{"formula": "Cr3Si", "sg": "No. 223", "case": "(110) in-plane biaxial strain of -1.2%", "xc": "DFT-LDA", "volume [Å³ per atom]": 10.7, "lab value": "unstrained Cr3Si (Pm-3n): volume = 11.81 Å³/atom (diffraction)"}
{"formula": "SnPdSc", "sg": "No. 216", "xc": "DFT (PBEsol)", "volume [Å³ per atom]": 21.1}
{"formula": "NiPtCo2Cu2", "sg": "No. 123", "xc": "DFT (PBEsol)", "transverse speed of sound in a polycrystal [km/s]": 2.835, "elastic Debye temperature [K]": 416.5}
{"formula": "CuC2NH2Br", "sg": "No. 2", "case": "(010) in-plane biaxial strain of -2.4%", "xc": "DSH+SOC", "calculated band gap [eV]": 3.35}
{"formula": "Nb2TiC2", "sg": "No. 71", "xc": "DFT-LDA", "volume [Å³ per atom]": 12.4}
{"formula": "La4Se3SCl4", "sg": "Pm", "case": "-1.2% biaxial strain in the (001) plane", "xc": "r2SCAN meta-GGA", "energy relative to the unstrained cell [meV/atom]": 2.678, "mean in-plane stress, positive in tension [GPa]": -1.447}
{"formula": "ordered Mg0.8Zn0.2O", "sg": "No. 87", "xc": "DD-PBE0", "calculated band gap [eV]": 6.26}
{"formula": "MgBe3S2Te2", "sg": "R3m", "xc": "r2SCAN meta-GGA", "density [g/cm³]": 3.722, "mean distance to the nearest neighbour [Å]": 2.259, "lattice constant a [Å]": 3.843, "lattice constant c [Å]": 38.79, "mean distance from the Be site to its 4 nearest neighbours [Å]": 2.300}
{"formula": "monoclinic Nb6C5", "xc": "r2SCAN meta-GGA", "lowest optical phonon at the zone centre (negative if imaginary) [cm⁻¹]": 159.5}
{"formula": "In2Mg6La", "sg": "No. 123", "xc": "vdW-DF3-opt2", "volume [Å³ per atom]": 24.7}
{"formula": "AlGaNSb", "sg": "No. 9", "xc": "GW (G0W0@HSE06)", "calculated smallest direct gap [eV]": 1.672}
{"formula": "RuZrLiP", "sg": "No. 216", "xc": "DFT (PBEsol)", "volume [Å³ per atom]": 13.8}
{"formula": "CsKIn2Pb2", "sg": "P4mm", "xc": "DFT (PBEsol)", "remark": "without LO-TO splitting", "highest zone-center phonon frequency [cm⁻¹]": 126}
{"formula": "Ga7InSe6S2", "sg": "No. 156", "case": "at 2 GPa", "xc": "r²SCAN+D3(BJ)", "volume [Å³ per atom]": 23.0}
{"formula": "Ga4InPAs4", "sg": "No. 160", "xc": "r2SCAN meta-GGA", "volume [Å³ per atom]": 23.3}
{"formula": "InVSbF6", "sg": "No. 143", "xc": "r²SCAN+rVV10", "calculated band gap [eV]": 1.31}
{"formula": "Sn2Zn3O5", "sg": "R3m", "xc": "r2SCAN meta-GGA", "lowest optical phonon at the zone centre (negative if imaginary) [cm⁻¹]": -33.35}
{"formula": "Ca3AlGa2Si2NbO14", "sg": "No. 5", "case": "-0.5% strain applied along the [100] axis", "xc": "r2SCAN meta-GGA", "longest distance from Ga to its first shell of neighbours [Å]": 1.857, "mean transverse strain [%]": 0.141}
{"formula": "ordered Mg0.75Hg0.25Te", "sg": "No. 215", "case": "at 2 GPa", "xc": "DFT (PBEsol)", "volume [Å³ per atom]": 32.1}
{"formula": "Co2FeSi", "sg": "Fm-3m", "case": "-3.6% uniaxial strain along [001]", "xc": "r2SCAN meta-GGA", "density [g/cm³]": 7.727, "mean distance to the nearest neighbour [Å]": 2.416, "shortest distance from Si to its first shell of neighbours [Å]": 2.416, "longest distance from Si to its first shell of neighbours [Å]": 2.416, "mean transverse strain [%]": 1.224}
{"formula": "RhNaSe2", "sg": "No. 166", "xc": "rev-vdW-DF2", "formation energy [eV per atom]": -0.68}
{"formula": "ordered PdIn0.5Ga0.5", "sg": "No. 225", "xc": "r2SCAN meta-GGA", "volume [Å³ per atom]": 16.1}
{"formula": "Nb2W2MoC5", "sg": "P3m1", "xc": "rSCAN", "density of states within about 0.2 eV of the Fermi level [states/eV per atom]": 0.408}
{"formula": "MnCo7", "sg": "Fm-3m", "xc": "HSE06 hybrid DFT", "lowest optical phonon at the zone centre (negative if imaginary) [cm⁻¹]": 147.2}
{"formula": "IrRh2", "sg": "Immm", "xc": "PBEsol+DMFT", "largest lasting moment of a d shell in the paramagnet [μB]": 0.093, "largest instantaneous moment of a d shell [μB]": 1.300, "mass enhancement of the quasiparticles": 1.119}
{"formula": "Al2Ga2As3Sb", "sg": "No. 5", "xc": "rev-vdW-DF2", "calculated smallest direct gap [eV]": 0.584}
{"formula": "TaSiSb", "sg": "No. 129", "xc": "MACE-MPA-0 (machine-learned potential)", "bulk modulus [GPa]": 178}
{"formula": "Pt2LaAs2", "sg": "No. 139", "xc": "r2SCAN meta-GGA", "resistivity from phonons at 300 K (in the basal plane) [μΩ cm]": 23.77, "resistivity from phonons at 300 K (along c) [μΩ cm]": 52.34, "electron-phonon coupling constant λ": 0.787, "electrons' mean free path at 300 K [nm]": 4.772}
{"formula": "Mo3Ta5", "sg": "No. 123", "xc": "vdW-DF3-opt1", "density of states within about 0.2 eV of the Fermi level [states/eV per atom]": 0.861}
{"formula": "TiScP2", "sg": "No. 166", "xc": "MACE-MPA-0 (machine-learned potential)", "volume [Å³ per atom]": 16.7}
{"formula": "Zn3Cd2S2Se3", "sg": "No. 44", "xc": "r2SCAN meta-GGA", "lattice constant a [Å]": 4.030, "lattice constant b [Å]": 4.049, "lattice constant c [Å]": 28.99, "density [g/cm³]": 5.068, "mean distance to the nearest neighbour [Å]": 2.463, "shortest distance from S to its first shell of neighbours [Å]": 2.368}
{"formula": "Hg3Cd3Se2Te2S2", "sg": "No. 8", "xc": "DFT-LDA", "remark": "doubtful: it includes the strain energy of another functional's geometry", "formation energy [eV per atom]": -0.32}